DFT results

orthorhombic BMo, -0.8% uniaxial deformation along [010] by r2SCAN+D3(BJ)-ATM (remark: doubtful: the k-mesh, or the interpolation on it, may be too coarse) => density of states within about 0.2 eV of the Fermi level 0.417 states/eV per atom, mean Fermi velocity 6.045 10⁵ m/s
Al6FeGa2 (space group P-62m), ↑↑↓ spin order by DFT-r2SCAN (remark: doubtful) => volume 15.6 Å³ per atom
Ag3Co2Ni (space group P3m1), ε_biax = +2% in the (0001) plane, all other strains zero by DFT-PBEsol (remark: doubtful) => energy relative to the unstrained cell 12.26 meV/atom
ScCr4C4 (space group I4/m), at 2 GPa by DFT-PBEsol => density of states within about 0.2 eV of the Fermi level 0.754 states/eV per atom
C6H8Cl6Cu2N4 (space group P-1), biaxial ε∥ = -2.4%, (001) plane by rVV10 (remark: not the ground state) => largest spin moment on one atom 0.519 μB, energy relative to the unstrained cell 2.006 meV/atom, mean in-plane stress, positive in tension -1.063 GPa
Mo2NiPtSi2 (space group F-43m) by DFT-r2SCAN => density of states within about 0.4 eV of the Fermi level 0.650 states/eV per atom, spin polarisation near the Fermi level 50.41 %, largest spin moment on one atom 1.228 μB
MnPd11 (space group Immm), ferromagnetic configuration by DFT-PBEsol => net magnetic moment 0.42 μB per atom
TaCo5Zn4 (space group P4/mmm), on the lattice of TaPd5Zn4 by DFT-r2SCAN => density of states within about 0.2 eV of the Fermi level 0.599 states/eV per atom, spin polarisation near the Fermi level -19.84 %, largest spin moment on one atom 1.747 μB
HgSe2Sn4Te3 (space group R3m) by PET-OMAD-S (machine-learned potential) => volume 28.2 Å³ per atom
Ni8Zn (space group I4/mmm), +2% uniaxial strain along [110], other dimensions held by SOGGA => calculated band gap 0.00 eV
Si2V (space group I4/mmm), in the VGe2 lattice by DFT-PBEsol => density of states within about 0.2 eV of the Fermi level 0.457 states/eV per atom, mean Fermi velocity 4.623 10⁵ m/s, shear modulus (Hill average) 98.23 GPa, Young's modulus (Hill average) 219.8 GPa, elastic constant C11 165.8 GPa, elastic constant C12 87.87 GPa [experiment: unstrained Si2V (P6222): shear modulus = 147.9 GPa (single crystal, Hill average of measured single-crystal elastic constants), Young's modulus = 331 GPa]
Ge2NiRuSc (space group I-4m2) by DFT-PBEsol => volume 15.5 Å³ per atom
ordered GaSe0.5S0.5 (space group R3m), ε_biax = +2% in the (0001) plane, all other strains zero by r2SCAN+D3(BJ) (remark: without LO-TO splitting) => highest zone-center phonon frequency 329 cm⁻¹ [experiment: unstrained GaSe0.5S0.5 (alloy, layered hexagonal, P63/mmc): highest zone-centre phonon = 340 cm⁻¹ (Raman spectroscopy)]
BrCl2Li2Rb (space group Immm), -1.6% uniaxial deformation along [010] by r2SCAN+rVV10 => calculated smallest direct gap 5.659 eV
HfPt2S3Se3 (space group P3m1) by rVV10 => bulk modulus 47 GPa
CoFe8Ni3 (space group P2/m), in the CoFe8Pt3 lattice by HSEsol => net magnetic moment 2.48 μB per atom